Simulation summary

wurtzite gallium antimonide, (11-20) facet, 8.8 Å film | revPBE | computed band gap: 0.99 eV; vs experimental value: GaSb (P63mc): band gap = 0.84 eV (nanostructure, monochromated valence EELS onset)
B2PSb (P3m1) | revPBE | computed band gap: 0.46 eV
3R-MoSe2 (R3m), sheet, 4 layers | optB88-vdW | computed band gap: 0.93 eV; vs experimental value: MoSe2 (R3m): optical gap = 1.54 eV (nanostructure, 1 layer, photoluminescence)
HfTiSi2 (Pmn21), (100) surface, 7.4 Å film | DFT (PBE) | computed band gap: 0.00 eV
Zn5Se4Te (I-4m2), (100) surface, 6.1 Å film | HSEsol | computed band gap: 2.35 eV
BaSeS (Cc), (010) facet, 9.9 Å film | HSE06@PBE | computed band gap: 2.24 eV
MnFeSSe (Pmm2), ultrathin sheet, 1 layer | DFT-LDA (remark: doubtful) | computed band gap: 0.00 eV
Y2O3 (yttrium oxide) (R-3c) | WC | computed band gap: 4.46 eV; vs experimental value: Y2O3 (Ia-3): band gap = 5.7 eV